Simulation summary

Q: What does DFT (r2SCAN) give for YRu2P2 in I4/mmm (+2.25% shear strain between [100] and [001])?
A: The density of states within about 0.2 eV of the Fermi level is 0.356 states/eV per atom, the energy relative to the unstrained cell is 2.296 meV/atom and the shear stress is 2.102 GPa.

Q: What does SevenNet-l3i5 (machine-learned potential) give for CrP in Cmcm?
A: The energy of formation is -0.39 eV per atom.
Experiment gives CrP (Pnma) a formation enthalpy of -124.2 kJ/mol (298.15 K, chemical vapour transport equilibria).

Q: What does DFT (r2SCAN) give for SrSnCl6 in Fm-3m?
A: The calculated band gap is 2.69 eV.

Q: What does DFT-PBEsol give for Y6Zn3HgIn2 in I4mm?
A: The calculated band gap is 0.00 eV.

Q: What does WC give for Ag₂Cu₃Sr in #44?
A: The energy of formation is 0.08 eV per atom.

Q: What does DFT (r2SCAN) give for Mg2CuAlSe4 in I-42m (+3% biaxial strain in the (100) plane)?
A: The volume is 24.3 Å³ per atom.

Q: What does HSE06+D3 give for AgBS₂ in #15 (-3% biaxial strain parallel to (001))?
A: The calculated band gap is 2.64 eV.

Task: estimate the DFT (r2SCAN) result for CuInMgS₄Zn in #82 (+2.25% shear deformation between [001] and [110]).
Answer: lowest optical phonon at the zone centre (negative if imaginary) 84.92 cm⁻¹, mean electronic relative permittivity 5.960 and long-wavelength refractive index (mean over directions) 2.441

Q: What does PET-OMat-S (machine-learned potential) give for ScAl2N3 in I-4m2 (-2.25% uniaxial strain along [100])?
A: The volume is 11.8 Å³ per atom.

Task: estimate the DFT (LDA) result for Ba₂O₆ScZr in #225.
Answer: density of states within about 0.2 eV of the Fermi level 0.741 states/eV per atom, shear modulus (Hill average) 81.81 GPa, Young's modulus (Hill average) 208.3 GPa, elastic constant C11 298.5 GPa, elastic constant C12 80.35 GPa and elastic constant C44 67.40 GPa

Task: estimate the DFT-PBEsol result for Ag₄Au₃ in #71 (+2.4% axial strain in the [010] direction).
Answer: lowest optical phonon at the zone centre (negative if imaginary) 32.59 cm⁻¹

Task: estimate the r2SCAN+D3(BJ)-ATM result for MgSTe₃Zn₃ in #160 (same cell size and shape as CdZn₃STe₃).
Answer: lowest optical phonon at the zone centre (negative if imaginary) 60.05 cm⁻¹, mean electronic relative permittivity 6.626 and long-wavelength refractive index (mean over directions) 2.574

Task: estimate the LAK result for CuNiRhSc in #216.
Answer: mean Fermi velocity 3.869 10⁵ m/s

Task: estimate the hybrid DFT (HSE06) result for AlGa₃InN₅ in #160 (-0.8% biaxial strain parallel to (0001)).
Answer: strain normal to the (0001) plane 0.362 %

Q: What does TPSS give for MgAgCu2 in I4/mmm?
A: The volume is 14.5 Å³ per atom.

Q: What does r2SCAN+rVV10 give for GePW₂ in #35?
A: The density of states within about 0.4 eV of the Fermi level is 0.329 states/eV per atom.

Task: estimate the OFR2 result for Ge₄Mn in #229.
Answer: volume 17.9 Å³ per atom

Q: What does PBE0-1/3 give for BaO₆SbScSr in #8?
A: The volume is 13.3 Å³ per atom.

Task: estimate the MACE-MPA-0 (machine-learned potential) result for Ba₃HfO₉TiZr in #156.
Answer: bulk modulus 156 GPa

Task: estimate the r2SCAN+rVV10 result for CGe₂Si₃ in #119 (-2.4% axial strain in the [110] direction).
Answer: volume 16.8 Å³ per atom

Task: estimate the HSE03 result for BeTe in P42/mnm.
Answer: calculated band gap 2.49 eV
In experiments on BeTe (zinc blende, F-43m), the band gap is 2.8 eV (300 K, indirect, optical reflection).

Q: What does HISS give for Na2HgSiS4 in I-42m?
A: The calculated band gap is 2.88 eV.

Q: What does DFT (r2SCAN) give for Co₃Fe₂Ge in #164?
A: The lowest optical phonon at the zone centre (negative if imaginary) is 182.2 cm⁻¹.

Task: estimate the hybrid DFT (HSE06) result for Nb2RuCu in Cmmm.
Answer: density of states within about 0.2 eV of the Fermi level 0.529 states/eV per atom and mean Fermi velocity 5.858 10⁵ m/s

Task: estimate the hybrid DFT (HSE06) result for Cu2AlSi2 in P-3m1.
Answer: lowest optical phonon at the zone centre (negative if imaginary) -68.33 cm⁻¹

Q: What does r2SCAN+rVV10 give for YK2BiSeS3 in Pm?
A: The mean electron mass is 0.41 electron masses.

Q: What does DFT-PBEsol give for Ba₂CoO₃ in #71?
A: The density of states within about 0.2 eV of the Fermi level is 0.777 states/eV per atom, the spin polarisation near the Fermi level is -86.68 %, the shear modulus (Hill average) is 38.05 GPa, the Young's modulus (Hill average) is 100.0 GPa, the Poisson's ratio (Hill average) is 0.315 and the longitudinal speed of sound in a polycrystal is 4.635 km/s.

Task: estimate the r2SCAN-L result for Al₁₀NbTa in #149.
Answer: volume 15.8 Å³ per atom

Q: What does DFT-PBEsol give for Sn7Sb in I-42m (on the lattice of Sn7Ge)?
A: The density of states within about 0.2 eV of the Fermi level is 0.460 states/eV per atom.

Q: What does DFT-PBEsol give for AgI₄K₂Tl in #10?
A: The transverse speed of sound in a polycrystal is 1.153 km/s and the elastic Debye temperature is 113.8 K.

Task: estimate the DFT (r2SCAN) result for Cu3Au-type Ir₃Nb (+3% axial strain in the [111] direction).
Answer: calculated band gap 0.00 eV

Task: estimate the hybrid DFT (HSE06) result for La₆MnN₂Zn in #139 (-2.4% biaxial strain parallel to (110)).
Answer: calculated band gap 0.00 eV